Calculated properties

| Crystal | Space group | Case | Method | Remark | Result | experiment |
|---|---|---|---|---|---|---|
| triclinic Ga13Pb2Al10N25 | P1, no. 1 | middle pair | PET-OMat-S (machine-learned potential) | - | energy of the pair relative to the two isolated defects 0.661 eV | - |
| rhombohedral Fe3Pt | R-3m, no. 166 | - | DFT-PBEsol | - | magnetization M 2.15 μB per atom | Fe0.75Pt0.25 (Pm-3m): saturation moment per atom 2.15 μB |
| hexagonal CaCuSn | P-62m, no. 189 | (10-10) surface, 6.4 Å film | PET-OMAD-S (machine-learned potential) | - | surface energy σ 0.85 J/m2 | - |
| monoclinic PdFe5Pt | Cm, no. 8 | - | EAM (force field) | - | volume per atom 11.9 Å³ per atom | - |
| MgYAgAu | I4/mmm | - | OFR2 | - | formation energy per atom -0.49 eV per atom | - |
| cubic Hf4BC3 | Pm-3m, no. 221 | C_{i}[0] defect, 32-atom cell | DFT-PBEsol | - | density of electronic states g(E) within roughly 0.4 eV on either side of the Fermi level 0.214 states/eV per atom | - |
| tetragonal Sr2Zn4AlSn3 | P-4m2, no. 115 | - | r2SCAN+SOC | doubtful | density of electronic states g(E) within roughly 0.4 eV on either side of the Fermi level 0.196 states/eV per atom | - |
| hexagonal ScHfN2 | P63/mmc, no. 194 | B_{i}[0] defect, 32-atom cell | DFT (r2SCAN) | - | maximum host-atom displacement Δr_max 1.545 Å | - |
| Mg4Rh2Ag3 | P-3m1 | - | mBEEF | doubtful: it includes the strain energy of another functional's geometry | formation energy per atom -0.37 eV per atom | - |
| monoclinic TaNb5B8 | C2, no. 5 | - | DFT (r2SCAN) | - | average distance from Ta to its 7 nearest neighbors 2.412 Å; average distance from Nb to its 7 nearest neighbors 2.429 Å | - |
| orthorhombic TaNb2 | Cmmm, no. 65 | (010) surface, 20.8 Å film | DFT (r2SCAN) | - | density of electronic states g(E) within roughly 0.2 eV on either side of the Fermi level 1.367 states/eV per atom | - |
| InAl2Sb3 | Cc | (010) surface, 6.7 Å film | HLE17 | - | IP 5.91 eV | - |
| orthorhombic MnFe14Co | Cmmm, no. 65 | - | DFT (r2SCAN) | - | density of electronic states g(E) within roughly 0.4 eV on either side of the Fermi level 0.697 states/eV per atom; spin polarization near the Fermi level -56.87 %; maximum local spin moment 3.362 μB | - |
| MgHf4Zr5 | P4/mmm | neutral N interstitial, 40-atom cell | DFT (r2SCAN) | - | maximum host-atom displacement Δr_max 0.089 Å | - |
| tetragonal YCuBC | P4/nmm, no. 129 | Ni_{Cu} defect, 1 in 8 | DFT-PBEsol | - | ΔE_sub -0.57 eV | - |
| trigonal W3VS5Se3 | P3m1, no. 156 | H_{i}[0] defect, 36-atom cell | PBEsol+DMFT | - | largest screened d-shell local moment in the paramagnetic phase 0.322 μB; largest instantaneous d-shell moment m_inst 1.793 μB | - |
| Hf2ZrSnSe8 | P3m1 | - | HISS | - | calculated widest DOS gap near the Fermi level EF 1.308 eV; calculated HOMO-LUMO gap 1.308 eV | - |
| hexagonal ScNi2Sb | P63/mmc, no. 194 | (10-10) surface, 10.9 Å film | r2SCAN+rVV10 | - | surface energy σ 2.12 J/m2 | - |
| monoclinic Au3Cu12Zn10Ag2 | C2, no. 5 | far pair | DFT (r2SCAN) | doubtful | density of electronic states g(E) within roughly 0.4 eV on either side of the Fermi level 0.296 states/eV per atom; energy of the pair relative to the two isolated defects -0.062 eV | - |
| hexagonal Ni2Sn | P63/mmc, no. 194 | (11-20) surface, 8.5 Å film | DFT (LDA) | doubtful: it includes the strain energy of another functional's geometry | surface energy σ 1.56 J/m2 | - |
| triclinic Ga2AlB3As6 | P1, no. 1 | P_{As} defect (site 5 of 6), 1 in 24 | hybrid DFT (HSE06) | - | calculated widest DOS gap near the Fermi level EF 1.121 eV; calculated HOMO-LUMO gap 1.121 eV | - |
| Ca2Zn2SiGe | P-6m2 | (11-20) surface, 6.3 Å film | DFT-PBEsol | - | vacuum work function 4.13 eV | - |
| tetragonal HfPd2Cu | P4/mmm, no. 123 | - | DFT (r2SCAN) | - | lattice parameter along the a axis 3.347 Å; lattice parameter c 5.584 Å; crystallographic density Dx 12.07 g/cm3; mean nearest-neighbor separation 2.707 Å; minimum interatomic distance 2.665 Å | - |
| Pb3SSe2 | P21/m | - | TASK | doubtful | directional harmonic mean hole mass ⟨1/mh*⟩⁻¹ 0.172 m_0 | - |
| monoclinic Gd2SCl4 | C2/c, no. 15 | - | HISS | - | calculated widest DOS gap near the Fermi level EF 4.987 eV; calculated HOMO-LUMO gap 4.987 eV; maximum local spin moment 7.005 μB | - |
| rock salt indium monotelluride | - | Zr_{In} defect, 1 in 16 | DFT-PBEsol | - | density of electronic states g(E) within roughly 0.4 eV on either side of the Fermi level 0.440 states/eV per atom | - |
| cassiterite (tin dioxide) | - | (101) surface, 8.0 Å film | HSE12 | doubtful: it includes the strain energy of another functional's geometry | surface energy σ 1.72 J/m2 | - |
| tetragonal SrScSb | P4/nmm, no. 129 | Mg_{Sc} defect, 1 in 8 | DFT (r2SCAN) | - | density of electronic states g(E) within roughly 0.4 eV on either side of the Fermi level 0.983 states/eV per atom | - |
| orthorhombic Ga5As3Te3 | Pmm2, no. 25 | Va_{Ga}[0] defect (next to 3 As and 1 Te), 66-atom cell, from the pure elements | DFT (LDA) | doubtful: it includes the strain energy of another functional's geometry | defect formation energy 2.07 eV | - |
| monoclinic MnFeS3 | P21/m, no. 11 | (010) surface, 11.3 Å film | PBEsol+DMFT | - | largest screened d-shell local moment in the paramagnetic phase 2.540 μB; largest instantaneous d-shell moment m_inst 2.937 μB | - |
| rhombohedral barium titanate | - | Cr_{Ti} defect, 11.1% Cr | hybrid DFT (HSE06) | - | net μ_spin per cell 2 μB; maximum local spin moment 2.002 μB | - |
| Y4AsPSe2 | P2/m | neutral Se-on-As antisite, 32-atom cell, from the pure elements | hybrid DFT (HSE06) | doubtful: it includes the strain energy of another functional's geometry | defect formation energy -0.24 eV | - |